Computed values

crystal & symmetry & functional & calculated E$_{g}$^dir [eV] & expt. \\
\hline
trigonal Se & P3$_{2}$21, No. 154 & PBE+D3(BJ) & 0.523 & smallest direct gap 1.95 eV (at an unstated temperature) \\